orthorhombic LiLaCdAs₂ in Pmmm, at 5 GPa
functional: SevenNet-0 (machine-learned potential)
remark: doubtful: it relaxed to a cell whose proportions differ from the given one's by over 8%
volume: 21 Å³/atom

iron aluminate spinel, +2.25% biaxial strain in (001), no Poisson relaxation
functional: PBEsol
avg. NN distance rNN: 1.943 Å
shortest Fe–neighbor distance in the first coordination shell: 2.001 Å
distance from Fe to its farthest first-shell neighbor: 2.001 Å

BiSbTe₃, two-dimensional structure
functional: WC
calculated band gap Eg: 0.8 eV

orthorhombic In₃GaNAs₃ in Pmm2
functional: r2SCAN
ΔHf: -0.2 eV/atom

double perovskite BYNO, +0.75% axial strain in the [111] direction
functional: PBE
energy relative to the unstrained structure: 0.401 meV/atom
σ (uniaxial, tension positive): 1.224 GPa

orthorhombic Pb₆Sn₂Se₃Te₅ in Amm2, ε_biax = +0.5% in the (001) plane
functional: PBEsol
distance from Se to its farthest first-shell neighbor: 3.159 Å
perpendicular strain ε⊥ along the (001) normal: -0.055 %

rhombohedral RuNi in R3̄m, ε_biax = -0.75% in the (0001) plane
functional: PBE
perpendicular strain ε⊥ along the (0001) normal: 0.444 %

tetragonal barium triselenide (BaSe₃) in P4̄2₁m
functional: PBEsol
volume: 27 Å³/atom
measured: volume = 28.15 Å³/atom (diffraction)

cubic niobium monocarbide (NbC) in F4̄3m
functional: LDA
density of states N(E) averaged over approximately EF ± 0.2 eV: 0.506 states/eV per atom
average Fermi velocity: 5.299 10⁵ m/s
G_Hill: 63.92 GPa
Young's modulus (Voigt–Reuss–Hill average): 175.5 GPa
C11: 304.9 GPa
C12: 192.2 GPa
measured: NbC (Fm-3m): shear modulus = 182 GPa, Young's modulus = 488 GPa (room-temperature experiment of Brown et al. 1966)

monoclinic Ga₇AlP₃As₅ in Cm, ε_biax = +0.8% in the (001) plane
functional: PBEsol
length of lattice vector a: 13.19 Å
b lattice parameter: 3.978 Å
unit-cell parameter c: 13.60 Å
density: 4.651 g/cm³
avg. NN distance rNN: 2.400 Å
shortest As–neighbor distance in the first coordination shell: 2.427 Å

hexagonal lanthana in P3̄m1, ε_biax = -0.5% in the (0001) plane
functional: HSE06
calculated band gap Eg: 5.3 eV
measured: unstrained La2O3 (P-3m1): band gap = 5.7 eV

trigonal titanium dioxide (TiO₂) in P3₂21
functional: LDA
density: 2.294 g/cm³
avg. NN distance rNN: 1.796 Å
length of lattice vector a: 5.668 Å
unit-cell parameter c: 6.235 Å
⟨d⟩ from the Ti site to its 4 NNs: 1.796 Å
measured: TiO2 (α): density = 4.14 g/cm³

Al8As7Sb in Pm, +2.4% uniaxial strain along [010], other dimensions held
functional: r2SCAN
hole effective mass mh* harmonically averaged over directions: 0.325 m_e
energy relative to the unstrained structure: 5.455 meV/atom
σ (uniaxial, tension positive): 3.043 GPa

Zn2SSe in P-4m2, +2.4% uniaxial strain along [001]
functional: PET-OMat-S (machine-learned potential)
energy relative to the unstrained structure: 2.033 meV/atom
σ (uniaxial, tension positive): 1.280 GPa

tetragonal La₅Si₃ in I4/mcm, under +1.2% shear between [100] and [001]
functional: AM05
density of states N(E) averaged over approximately EF ± 0.4 eV: 0.937 states/eV per atom

rhombohedral PbSnPBi in R3m
functional: PBE
density: 6.710 g/cm³
avg. NN distance rNN: 2.805 Å
length of lattice vector a: 4.875 Å
unit-cell parameter c: 20.41 Å
⟨d⟩ from the P site to its 4 NNs: 2.782 Å

monoclinic Sn₅Si₆ in C2/c, at 8 GPa
functional: LDA (VWN)
density of states N(E) averaged over approximately EF ± 0.4 eV: 0.437 states/eV per atom

ScTeCl, sheet
functional: PBEsol
CBM effective mass: 0.87 m_e

1T-hafnium diselenide, under +3.6% shear between [112̄0] and [0001]
functional: PBE+D3(BJ)
frequency of the lowest Γ-point optical mode (negative values denote imaginary frequencies): 97.24 cm⁻¹

corundum-type gallium(III) oxide, +2% axial strain in the [0001] direction
functional: r2SCAN
length of lattice vector a: 4.976 Å
unit-cell parameter c: 13.74 Å
density: 6.338 g/cm³
avg. NN distance rNN: 1.937 Å
shortest O–neighbor distance in the first coordination shell: 1.937 Å
distance from O to its farthest first-shell neighbor: 2.082 Å
measured: unstrained Ga2O3 (α, R-3c): a = 4.98, c = 13.43 Å; unstrained Ga2O3 (α, corundum, R-3c): density = 6.4666 g/cm³

YScAl2N4 in Pmm2, -2% biaxial strain in the (001) plane
functional: PBE
remark: doubtful
CBM effective mass: 0.35 m_e

tetragonal ordered Hf₀.₂₅Ti₀.₇₅O₂ in P4̄m2
functional: r2SCAN
volume: 10 Å³/atom

B2 CoTi in Pm-3m
functional: LDA
density of states N(E) averaged over approximately EF ± 0.2 eV: 1.300 states/eV per atom
average Fermi velocity: 3.388 10⁵ m/s
largest on-site spin moment: 0.001 μ_B

rhombohedral NiBrI in R3m, ε_biax = +4.5% in the (0001) plane
functional: rev-vdW-DF2
length of lattice vector a: 3.968 Å
unit-cell parameter c: 17.82 Å
density: 5.444 g/cm³
avg. NN distance rNN: 2.673 Å
shortest Ni–neighbor distance in the first coordination shell: 2.653 Å
distance from Ni to its farthest first-shell neighbor: 2.715 Å